DFT results

1. In5As2Sb3 in C2/m, neutral In vacancy (site 3 of 3), 30-atom cell, from the pure elements: r²SCAN energy of formation 0.74 eV
2. La2PtAuZn4 in Amm2, orthorhombic, nickel at the platinum position, 1 in 4: r²SCAN energy of substitution 1.70 eV
3. ordered Sn0.25Ge0.75(110) slab in Pmm2, orthorhombic, 3.5 Å film, hydrogen-capped: r²SCAN electron affinity 3.06 eV
4. TiNbCAs in P-6m2: r²SCAN a-axis length 3.275 Å, cell parameter along the c axis 11.86 Å
5. Nb5SnGe2 in Fmmm, orthorhombic, neutral niobium-on-tin antisite defect, 32-atom cell, from the pure elements: r2SCAN+D3(BJ)-ATM energy of formation 2.22 eV
6. UAsS in P4/nmm: GGA-PBEsol mean atomic volume 19.1 Å³/atom [experimental value: volume = 20.41 Å³/atom (diffraction)]
7. SrCaZnAs2 in Cmc2_1, orthorhombic: GGA-PBEsol formation energy per atom -1.01 eV/atom
8. Pb4CdTeS4 in Immm, orthorhombic: r²SCAN mean atomic volume 26.9 Å³/atom
9. Ba2S in P4/nmm, tetragonal, neutral barium-site vacancy (13-fold site), 24-atom cell: r²SCAN density of states within about 0.4 eV of the Fermi energy 0.805 states/eV per atom
10. NiCu2Sn4 in C2/m, (001) surface, 10.3 Å film: TM (remark: doubtful: it includes the strain energy of another functional's geometry) surface energy per unit area 0.97 J/m2
11. Zr3Ge2 in P4/mbm, neutral Zr vacancy (6-fold site), 30-atom cell, Zr-rich: SCAN (remark: doubtful: it includes the strain energy of another functional's geometry) energy of formation 3.85 eV
12. KI2 in C2/m, monoclinic: GGA-PBEsol formation energy per atom -1.16 eV/atom
13. Cu3Au-type VPt3, silver at the platinum position, 1 in 24: r²SCAN a-axis length 3.904 Å, avg. dopant–NN distance (12 neighbors) 2.780 Å, atomic volume change ΔΩ/Ω_0 0.423 %
14. Sc5Ru4Rh in P4/mmm, tetragonal: GGA-PBEsol density of states within about 0.4 eV of the Fermi energy 0.785 states/eV per atom
15. Y3NiIn2Ga3 in P-62m, (10-10) surface, 18.4 Å film: HSE vacuum work function 3.59 eV
16. RuRh2Pt6(100) slab in C2/m, monoclinic, 8.2 Å film: r²SCAN vacuum work function 5.14 eV
17. Cd4ZnSe2Te3(11-20) slab in R3m, rhombohedral, 4.4 Å film: GGA-PBEsol calculated energy gap 1.99 eV
18. HfTi2N(100) slab in Cmmm, orthorhombic, 6.8 Å film: HSE density of states within about 0.2 eV of the Fermi energy 0.635 states/eV per atom
19. GaGe2Bi in I-42d, tetragonal: HSEsol calculated energy gap 0.00 eV
20. YAl in Pm-3m, Ta substituting for Y, 1 in 16: HSE density of states within about 0.4 eV of the Fermi energy 0.430 states/eV per atom
21. Zn3Mo2O9 in P2_1/m, monoclinic, arsenic at the molybdenum position (site 2 of 2), 1 in 4: r²SCAN a-axis length 7.665 Å, b lattice parameter 7.017 Å, cell parameter along the c axis 8.118 Å, avg. dopant–NN distance (4 neighbors) 1.694 Å, atomic volume change ΔΩ/Ω_0 -4.669 %
22. RhPtGe in F-43m, cubic, palladium at the rhodium position, 1 in 8: r2SCAN-L density of states within about 0.4 eV of the Fermi energy 0.324 states/eV per atom
23. Sc2TiVO6 in R3, rhombohedral, hafnium at the scandium position (site 2 of 2), 25% Hf: HLE16 (remark: not the ground state) total spin moment m_s of the cell 7 μ_B, maximum local spin moment 2.731 μ_B
24. MgZn2S2Se in P3m1, trigonal, neutral magnesium-site vacancy (next to 4 S), 48-atom cell: GGA-PBEsol (remark: doubtful: the moment doesn't fit the electron count, so bands are partly filled on this k-mesh) total spin moment m_s of the cell 1.556 μ_B, maximum local spin moment 0.218 μ_B